First-principles data

| formula | symmetry | theory | V/N [Å^3/atom] | lab value |
|---|---|---|---|---|
| zinc-blende InP | F-43m | GGA-PBEsol | 25.4 | volume 25.03 Å³/atom (diffraction) |
| ZrTe | P-6m2 | PET-OMAD-S (machine-learned potential) | 23.4 | volume 23.68 Å³/atom (diffraction) |
| Li3AgCl4 | Pm-3m | optB88-vdW | 19.1 | - |
| CsCl-type CaCd | - | PET-OMat-S (machine-learned potential) | 28.6 | - |